Computed values

According to GGA-PBE, sanmartinite (ZnWO4) has an average volume per atom of 11 Å³/atom. Experimentally, it has a volume of 11.07 Å³/atom (293 K, diffraction).

According to SCAN, BiNbSe4 in Cm has an average volume per atom of 27 Å³/atom.

According to SCAN, Sn2AlBiO6 in Fm-3m (at 6 GPa) has an average volume per atom of 12 Å³/atom.

According to GFN1-xTB (tight binding), CaF2-type CoSi2 ((110) plane strained biaxially by -1.6%) has an average volume per atom of 13 Å³/atom. Measurements on unstrained CoSi2 (Fm-3m) find a volume of 12.87 Å³/atom (diffraction).

At the GGA-PBE level, GeSi2 in P3m1 shows an average volume per atom of 22 Å³/atom.

According to GGA-PBE, RhCo2Ni in P3m1 has an average volume per atom of 12 Å³/atom.

According to PBE+D3(BJ), WHfS2Te2 in P-6m2 has an average volume per atom of 21 Å³/atom.

According to PET-OMat-S (machine-learned potential), CdZnV2O7 in C2 ((001) plane strained biaxially by +1.5%) has an average volume per atom of 14 Å³/atom.

At the GGA-PBEsol level, LiNbO2 in P63/mmc ((11-20) plane strained biaxially by -2%) shows an average volume per atom of 9 Å³/atom. Experiment gives unstrained LiNbO2 (P63/mmc) a volume of 9.66 Å³/atom (diffraction).

According to r²SCAN, Cs2Pb2Cl3Br3 in P-4m2 (at 2 GPa) has an average volume per atom of 36 Å³/atom.

According to GGA-PBEsol, VNbO4 in I41md (spin-restricted) has an average volume per atom of 11 Å³/atom.

At the GFN1-xTB (tight binding) level, In2Ga3AlN6 in Cm shows an average volume per atom of 14 Å³/atom.